| formula | space group | theory | calculated band gap [eV] | experiment |
|---|---|---|---|---|
| PbVO3 | P4mm | r²SCAN+U | 1.7 | - |
| RbCu2Br3 | Cmcm | HSE | 3.4 | - |
| Tl3GaS3 | Cmc21 | HSE | 1.8 | - |
| BaBe2O3 | R3 | HSE | 4.9 | - |
| hexagonal lanthanum oxysulfide | - | G0W0 with spin-orbit coupling | 4.6 | - |
| CdSb2O6 | P-31m | HSE | 3.2 | band gap = 3.48 eV (powder, diffuse reflectance) |
| RbAcTiO4 | P4/nmm | r²SCAN | 2.8 | - |
| Li2ZnGeS4 | Pc | r²SCAN | 3.2 | band gap = 3.49 eV (β, monoclinic) |
| LuSb2O4Cl | P4/mmm | HSE | 1.8 | - |
| ordered Cd1.5Zn1.5B2O6 | R3 | r²SCAN | 2.6 | - |
| NbIO6 | P21/c | r²SCAN+rVV10 | 2.1 | - |
| 1T-silicon disulfide | - | DD-r²SCANH | 2.7 | - |
| Na4MgHgF8 | P2/m | HSE | 4.7 | - |
| LiSiBO4 | R3 | DD-r²SCANH | 10.5 | - |
| ordered Cs0.5KNa0.5VO3F | P-3m1 | HSE | 5.4 | - |
| CaBe2P2 | P-3m1 | HSE | 1.4 | - |